Computed values

| formula | space group | system | experimental value | functional | result |
|---|---|---|---|---|---|
| Pb2SeBr2 | R-3m | - | - | rVV10 | B0 25 GPa |
| InN | F-43m | -1% uniaxial strain along [110] | - | LDA | strain energy Es 0.771 meV per atom; σ (uniaxial, tension positive) -1.517 GPa |
| SnCuLaS3 | P2_1/m | +2% biaxial strain in the (001) plane, other dimensions held | - | PBEsol | mean nearest-neighbour distance 2.469 Å; shortest bond length from Cu to its first coordination sphere 2.315 Å; d_max from Cu to its first coordination shell 2.486 Å |
| Al3Ga2PSb4 | R3m | - | - | HSE06 | computed direct gap Eg,dir 0.668 eV |
| NiAs-type MgSe | - | +3% biaxial strain in the (0001) plane | unstrained MgSe (zinc blende, F-43m): band gap = 4.05 eV (300 K) | HSE12 | computed direct gap Eg,dir 3.144 eV |
| AlAsO4 | I-4 | - | AlAsO4 (P3121): volume = 13.61 Å³/atom (173 K, diffraction) | PBEsol | volume 16.5 A^3/atom |
| Cu2MgSe2 | P-3m1 | - | - | RPA@r2SCAN | E_form -0.71 eV/atom |
| Au2ScLuO6 | P2/m | - | - | PBEsol | E_form -1.82 eV/atom |
| AuPtCa2 | P4/mmm | - | - | SCAN | Fermi-surface average of vF 6.907 10⁵ m/s |
| C54 TiSi2 | Fddd | +2% biaxial strain in the (010) plane, other dimensions held | - | PBEsol | λe-ph 0.290; electron mean free path (EMFP) at room temperature 10.92 nm |
| SnLiRbCl6 | P312 | +0.8% biaxial strain in the (0001) plane | - | PBEsol+D3(BJ)+SOC | computed direct gap Eg,dir 3.055 eV |
| W3Ta | Cmcm | - | - | r2SCAN | volume 16.3 A^3/atom |
| AuRu2Y3 | P4/mmm | - | - | vdW-DF3-opt1 | volume 20.2 A^3/atom |
| Pb6S5Se | P-3m1 | - | - | MACE-MPA-0 (machine-learned potential) | C44 35.50 GPa; Voigt-Reuss-Hill Poisson ratio ν_VRH 0.286; longitudinal sound speed in the polycrystalline material 3.312 km/s; speed of sound (shear waves, polycrystal) 1.813 km/s; ΘD (elastic) 198.8 K |
| BaSrSb2O4Cl2 | Amm2 | - | - | r2SCAN+D3(BJ)-ATM | effective mass of electrons 0.77 mₑ |
| hexagonal BN | - | -1.2% biaxial strain in the (0001) plane | BN (hexagonal (h-BN), P63/mmc): smallest direct gap = 6.45 eV (film, doped, 300 K, photocurrent excitation spectroscopy) | MN15 | computed direct gap Eg,dir 7.650 eV |